1. PtLa [Cmcm]: r2SCAN+rVV10 volume 24.9 Å³ per atom
2. AlB2-type MgB2 [P6/mmm]: PET-MAD, Reuss's bound at 300 K, on a structure that the potential relaxed and DFT didn't bulk modulus 93 GPa [expt.: bulk modulus = 142.5 GPa (ceramic, resonant ultrasound spectroscopy)]